DFT results

MACE-MPA-0 (machine-learned potential) predicts that In₂O₃ (C2/m, #12) has a volume of 13.7 Å³ per atom. In the lab, In2O3 (R-3c) shows a volume of 12.61 Å³/atom (diffraction).
HSE06 hybrid DFT gives PbGeSi (C2/m, #12) a density of states within about 0.2 eV of the Fermi level of 0.057 states/eV per atom.
DFT (PBEsol) gives KNa₂BP₂ (I4/mmm, #139) (remark: without LO-TO splitting) a top optical phonon of 1139 cm⁻¹.
r2SCAN meta-GGA gives Cu₂ZnSnSe₂S₂ (Pmn2₁, #31) a highest zone-centre vibration of the computed cell of 327.8 cm⁻¹ and an energy of mixing from Cu2ZnSnS4 and Cu2ZnSnSe4 in the Pmn21 structure of 8.098 meV/atom.
DFT-LDA gives LiRuF6 (R-3) (remark: doubtful: it includes the strain energy of another functional's geometry) an energy of formation of -2.27 eV per atom.
r2SCAN meta-GGA gives LaLu3N2Se2F2 (Cm) an energy of formation of -2.59 eV per atom.
r2SCAN+rVV10 predicts that ScZrNi₄Al₂ (P6̄m2, #187) has a volume of 14.3 Å³ per atom.
DFT (PBEsol) gives BaCaPH (P6₃mc, #186) an energy of formation of -0.91 eV per atom.
r2SCAN meta-GGA predicts that Sc₃Cu₂ (I4/mmm, #139) (4 GPa) (remark: without LO-TO splitting) has a top optical phonon of 240 cm⁻¹.
HSE06 hybrid DFT gives CsLiGeF6 (P312) an energy of formation of -2.87 eV per atom.
r2SCAN meta-GGA predicts that Bi₂O₃ (R3̄c, #167) has a static permittivity of 48.2. In the lab, Bi2O3 (P21/c) shows a static permittivity of 18.2 (298 K, at 2 MHz).
DFT (PBEsol) gives EuGe2-type BaSi₂ (-0.75% equibiaxial strain in (0001)) a resistivity at 300 K of 26.2 μΩ cm.